With PBEsol, we obtain for Fe₇AlN₂ (space group P4/mmm) (on the lattice of Fe7InN2) a theoretical band gap of 0.0 eV.

With r2SCANh, we obtain for Mo3Se4Te2 (space group P3m1) (at 2 GPa) a theoretical band gap of 1.0 eV.

With r²SCAN, we obtain for In₄B₃N₂As₅ (space group R3m) a theoretical band gap of 0.0 eV.

With HSE06, we obtain for C₁₂H₃₆Cl₁₂O₆S₆Tc₃ (space group P1̄) (at 3 GPa) a theoretical band gap of 2.9 eV.

With evGW@r2SCAN, we obtain for SnPbGe₄Si₁₀ (space group Amm2) (-0.75% biaxial strain in the (010) plane) a theoretical band gap of 0.8 eV.

With AM05, we obtain for WAlO₄ (space group Cmmm) a theoretical band gap of 0.0 eV.

In the lab, unstrained CuAlTe2 (I-42d) shows a band gap of 2.06 eV. Calculations on chalcopyrite CuAlTe₂ (+1.6% uniaxial strain along [100]) with LDA yield a theoretical band gap of 1.2 eV.

With r²SCAN, we obtain for Hf₂Pt₃Ru₃ (space group Pmmm) (on the lattice of Hf2Pt3Ni3) a theoretical band gap of 0.0 eV.

With CAM-B3LYP, we obtain for ZrSn₂S₄Se₂ (space group Cm) (+0.8% uniaxial strain along [010]) a theoretical band gap of 3.9 eV.

Calculations on NaAgGa2S4 (space group I-42m) with HSE12s yield a theoretical band gap of 2.5 eV.

Calculations on PF₃ (space group Ama2) with HSE06+D3 yield a theoretical band gap of 7.3 eV.

With PBEsol, we obtain for ZrGeSiN₄ (space group Imma) (+1% biaxial strain in the (001) plane) a theoretical band gap of 0.3 eV.

When unstrained Mo2B (I4/mcm) is measured, the band gap is 0 eV (a metal, no gap). Calculations on tetragonal Mo₂B (space group I4/mcm) (-1.5% biaxial strain in the (100) plane) with r²SCAN yield a theoretical band gap of 0.0 eV.

Calculations on Mg₂Fe₂Ge₂N (space group C2/m) (+1% biaxial strain in the (010) plane) with PBEsol yield a theoretical band gap of 0.0 eV.

With r²SCAN, we obtain for Pd₄InGa₅ (space group Cm) a theoretical band gap of 0.0 eV.

Calculations on Ti₃Mo₂Al (space group P4/mmm) (at 8 GPa) with HSE06 yield a theoretical band gap of 0.0 eV.